First-principles data

Calculations on the (100) facet of zirconium titanate (space group C2/m, No. 12) (12.1 Å thick) with DFT (PBEsol) yield an electron affinity of 4.30 eV.
With DFT (PBEsol), we obtain for the (10-10) surface of LiC6 (space group P6/mmm) (7.5 Å film) a density of states within about 0.2 eV of the Fermi level of 0.306 states/eV per atom.
Calculations on SnSiO₄ (space group Cmmm, No. 65) with PBE0@PBE yield a theoretical smallest direct gap of 4.402 eV.
Calculations on GaIn₃N₄ (space group P4̄3m, No. 215) with HSE06 hybrid DFT yield a theoretical band gap of 1.00 eV.
Calculations on a neutral aluminum self-interstitial in Al₃As₂Sb (space group P3m1, No. 156) (relative to the pure elements, supercell of 24 atoms) with PBE+D3(BJ) (remark: doubtful: it includes the strain energy of another functional's geometry) yield a formation energy of 2.41 eV.
Experiment gives Bi2S3 (Pnma) a formation enthalpy of -143.1 kJ/mol, or -0.2966 eV/atom (orthorhombic, 298 K). With DFT (PBEsol), we obtain for bismuthinite (Bi2S3) (space group Pnma) a formation energy of -0.41 eV per atom.
With DFT (PBEsol), we obtain for a (010) film of InAlN2 (about 12 Å thick (on the ordered crystal's own axes), with Y for the outermost In) an ionization energy of 3.07 eV.
Calculations on carbon (space group Fmmm, No. 69) with SCC-DFTB+LJ (tight binding) yield a theoretical gap between filled and empty levels of 0.000 eV.
Calculations on Si3As3N (space group P63/m) with PET-MAD-S 1.6 (machine-learned potential) yield a bulk modulus of 78 GPa.
With DFT (PBEsol), we obtain for the (001) facet of rutile hafnium oxide (9.6 Å thick) a mean distance to the nearest neighbour of 1.967 Å, a distance between the film's outermost nuclei of 8.105 Å and a shortest distance between two atoms of 1.924 Å.
Calculations on the (100) facet of IrHfSi₂ (space group Pmn2₁, No. 31) (6.1 Å thick) with DFT (PBE) yield a surface energy of 1.45 J/m².
Calculations on a 2D form of HfSSe with DFT (PBEsol) yield an ionization energy of 5.70 eV.
Calculations on Y4Bi3Sb (space group Pm-3m) with r2SCAN meta-GGA yield a lattice constant a of 6.293 Å.
With DFT-LDA, we obtain for a neutral phosphorus vacancy (site 2 of 2) in Ga₃PAs₂ (space group P3m1, No. 156) (relative to the pure elements, supercell of 36 atoms) a formation energy of 3.35 eV.
Calculations on rhombohedral potassium niobate with DFT (PBE) yield a lattice constant a of 5.735 Å and a lattice constant c of 7.059 Å.
Calculations on indium incorporated on the titanium sublattice in RuTiO₄ (space group Cmmm, No. 65) (site fraction 1/4) with r2SCAN meta-GGA yield a substitution energy of 4.99 eV.
Experiment gives bulk In2O3 (cubic, Ia-3) a band gap of 2.8 eV. Calculations on the (0001) surface of corundum-type In2O3 (space group R-3c) (14.6 Å film) with HSE06@PBE yield a theoretical smallest direct gap of 2.661 eV.
Calculations on Zr₂Hf₂C₃N (space group R3̄m, No. 166) with r2SCAN meta-GGA yield a lattice constant a of 3.287 Å and a lattice constant c of 32.22 Å.
Calculations on InSc₂BiN₄ (space group P4/mmm, No. 123) with DFT (PBEsol) yield a density of states within about 0.4 eV of the Fermi level of 0.139 states/eV per atom.
As measured, Ga0.5In0.5As (alloy) has a band gap of 0.8 eV (polycrystal, 100 K, direct, n = 5e16 to 2.5e18 cm-3, photoconductivity). With r2SCAN meta-GGA, we obtain for the (112̄0) facet of GaInAs₂ (space group P3m1, No. 156) (6.2 Å thick) a theoretical band gap of 1.12 eV.
Calculations on a 2D form of TaNbO₄ (space group Cm, No. 8) (thickness 1 layer) with PBE+D3(BJ) yield a work function of 6.86 eV.
Calculations on WTiN (space group P3m1, No. 156) with DFT (PBE) yield a formation energy of -0.77 eV per atom.
Calculations on a neutral hydrogen vacancy in delta-niobium dihydride (48-atom supercell, Nb-rich conditions) with SevenNet-0 (machine-learned potential) yield a formation energy of -0.34 eV.
With PBE0@PBE, we obtain for the (010) facet of Sn₂MgO₃ (space group P2₁/m, No. 11) (6.0 Å thick) an electron affinity of 2.62 eV.
When Ta3N5 (orthorhombic, Cmcm) is measured, the ionisation energy is 6.2 eV (nanostructure, UPS). Calculations on the (001) facet of anosovite-type tantalum(V) nitride (10.2 Å thick) with RPBE yield an ionization energy of 4.53 eV.
Calculations on B₂PN (space group P4/mmm, No. 123) with MACE-MPA-0 (machine-learned potential) (remark: doubtful: the cell and its end members may not have kept one structure) yield an energy of mixing from BP and BN in the Fm-3m structure of 553.9 meV/atom.
With SevenNet-l3i5+D3(BJ) (machine-learned potential), we obtain for a 2D form of CIPSe (space group P3̄1c, No. 163) (thickness 1 layer) a formation energy of -0.12 eV per atom.
With DFT (PBE), we obtain for phosphorus incorporated on the selenium sublattice (site 2 of 6) in ZnMgSe₂ (space group P3m1, No. 156) (site fraction 1/18) a lattice constant a of 4.124 Å, a lattice constant c of 20.50 Å, a mean distance from the doped site to its 4 nearest neighbours of 2.519 Å and a change in volume per atom of -0.301 %.
With PW91, we obtain for a (001) film of CoPtNi (about 13 Å thick ({0001} on the underlying hexagonal axes), with Au for the outermost Pt) a work function of 5.11 eV.
With DFT (PBE), we obtain for a sheet of SnPbSe2 (remark: doubtful) an electron affinity of 3.08 eV.
Calculations on the (101̄0) facet of Zn₅MgO₆ (space group P31m, No. 157) (9.7 Å thick) with PBE+D3 yield an electron affinity of 4.72 eV.
Calculations on a 2D form of Ge₄Se₃S with r2SCAN meta-GGA (remark: doubtful: it includes the strain energy of another functional's geometry) yield an energy of mixing from GeSe and GeS as such sheets of 2.281 meV/atom.